Calculated properties

We ran optB88-vdW on BiSbTe2I2 (#6) and found that its bulk modulus is 21 GPa.

When TeSe5 (#5) is calculated with PET-OMAD-S (machine-learned potential), the transverse speed of sound in a polycrystal is 2.018 km/s and the elastic Debye temperature is 225.7 K.

Measurements on unstrained WSnO4 (β, P213) find an optical gap of 2.91 eV (powder, microcubes). We ran DD-RSH-CAM on WSnO4 (#52) (+1.5% (100) biaxial strain) (remark: doubtful: the cell may not be fully relaxed) and found that its computed smallest direct gap is 2.869 eV.

We ran r2SCAN meta-GGA on HfTa2Ti3N6 (#187) and found that its density is 10.40 g/cm³, its mean distance to the nearest neighbour is 2.161 Å, its lattice constant a is 2.974 Å, its lattice constant c is 16.01 Å and its mean distance from the Ti site to its 6 nearest neighbours is 2.148 Å.

We ran GGA-PBEsol on NbSbP2O10 (#99) (+0.8% (001) biaxial strain) and found that its volume is 11.9 Å³/atom.

When V2TaIr (P42/mmc) is calculated with GGA-PBEsol, the elastic constant C33 is 474.4 GPa, the elastic constant C44 is 99.05 GPa, the Poisson's ratio (Hill average) is 0.289, the longitudinal speed of sound in a polycrystal is 5.572 km/s, the transverse speed of sound in a polycrystal is 3.035 km/s and the elastic Debye temperature is 412.9 K.

We ran EAM (force field) on Ti6AuPd (#200) and found that its bulk modulus is 110 GPa.

In the lab, Ti2Pd (I4/mmm) shows a volume of 16.00 Å³/atom (diffraction). We ran r2SCAN meta-GGA on MoSi2-type Ti2Pd (I4/mmm) and found that its volume is 15.9 Å³/atom.

When SrPb2Br5Cl (Cm) is calculated with SCAN+rVV10, the mean electron effective mass is 0.81 m_e.

When TaPd2Pt (#123) (keeping the VPd2Pt lattice) is calculated with r2SCAN+SOC, the density of states within about 0.2 eV of the Fermi level is 1.157 states/eV per atom.

When CaZn3SeTe3 (#160) is calculated with DFT-LDA, the computed band gap is 1.35 eV.

When SnZn4Te2Se3 (#8) is calculated with GGA-PBEsol, the transverse speed of sound in a polycrystal is 1.667 km/s and the elastic Debye temperature is 187.8 K.